formula	symmetry	case	theory	remark	result	expt.
zinc-blende CdS	F-43m	2 GPa	PBE	without LO-TO splitting	ω_max(Γ) 230 cm^-1	CdS (F-43m): highest zone-centre phonon = 246 cm⁻¹ (film, 4.1 nm, 100 K, in situ resonant Raman)
ordered ZnS0.5Se0.5	P-4m2	(001) biaxial strain, ε_∥ = +4.5%, ε_⊥ = 0	PBE0@PBE	-	calculated E_g 3.05 eV	-
rock-salt AgBr	Fm-3m	-	PBEsol	-	bulk elastic modulus 52 GPa	bulk modulus = 40.5 GPa (rock salt, single crystal, 300 K, adiabatic, from single-crystal elastic constants, ultrasonic pulse)
B2 AgMg	Pm-3m	-	r²SCAN	-	volume per atom 18.0 Å³/atom	volume = 17.64 Å³/atom (diffraction)